Task: estimate the vdW-DF-cx result for orthorhombic EuCdGeS4 (space group #40).
Answer: spin moment at the Eu site 6.72 μB

Task: estimate the revTPSS result for rock-salt NaF (space group Fm-3m).
Answer: enthalpy of formation -2.68 eV/atom
In the lab, it shows a formation enthalpy of -2.949 eV/atom (NaCl type, 298 K).

Task: estimate the r²SCAN+D3 result for orthorhombic BaFe2Se3 (space group #62).
Answer: volume 24.8 Å³ per atom
Experimentally, it has a volume of 25.21 Å³/atom (300 K, diffraction).

Task: estimate the optB86b-vdW result for Al.
Answer: v_L 6.54 km s⁻¹, transverse sound speed c_T 3.27 km s⁻¹ and characteristic Debye temperature Θ 429 K
Experimentally, it has a longitudinal speed of sound of 6420 m/s (298 K, rolled), a transverse speed of sound of 3.04 km/s (298 K) and a Debye temperature of 428 K (compiled low-temperature limit).

Task: estimate the RPBE result for orthorhombic Na2SiO3 (space group #36).
Answer: unit-cell edge length a 10.765 angstrom, b lattice parameter 6.248 angstrom and lattice parameter c 4.956 angstrom
Experimentally, Na2SiO3 (Cmc21) has a = 10.43, b = 6.02, c = 4.81 Å (diffraction, on the paper's own axes).

Task: estimate the vdW-DF3-opt2 result for full-Heusler Mn2VGa.
Answer: volume 12.0 Å³ per atom
Measurements on Mn2VGa (Fm-3m) find a volume of 14.15 Å³/atom (diffraction).

Q: What does PBE+D3 give for cubic Sc2O3 (space group Ia-3) (remark: of the electrons alone, at long wavelengths)?
A: The refractive index n is 2.14 and the linear birefringence is 0.000.
In the lab, Sc2O3 (Ia-3) shows a refractive index of 1.88 (at 550 nm).

Task: estimate the LAK result for chalcopyrite CuInSe2 (space group I-42d).
Answer: volume 25.9 Å³ per atom
As measured, CuInSe2 (I-42d) has a volume of 24.26 Å³/atom (diffraction).

Q: What does optB88-vdW give for CdGeP2 chalcopyrite?
A: The calculated electronic band gap is 0.53 eV.
Experiment gives CdGeP2 (I-42d) a band gap of 1.8 eV (0 K).

Q: What does BLYP give for rocksalt LaSb (space group #225)?
A: The enthalpy of formation is -1.33 eV/atom.
In the lab, it shows a formation enthalpy of -261.1 kJ/mol (300 K, direct-reaction isoperibol calorimetry).

Q: What does an optimally tuned hybrid with spin-orbit coupling give for Cs2AgSbCl6 double perovskite (space group #225) (based on the r²SCAN-rVV10 crystal structure)?
A: The calculated lowest direct bandgap is 4.11 eV.

Task: estimate the PBE+D3 result for GdRh2 (space group Fd-3m).
Answer: volume 17.4 Å³ per atom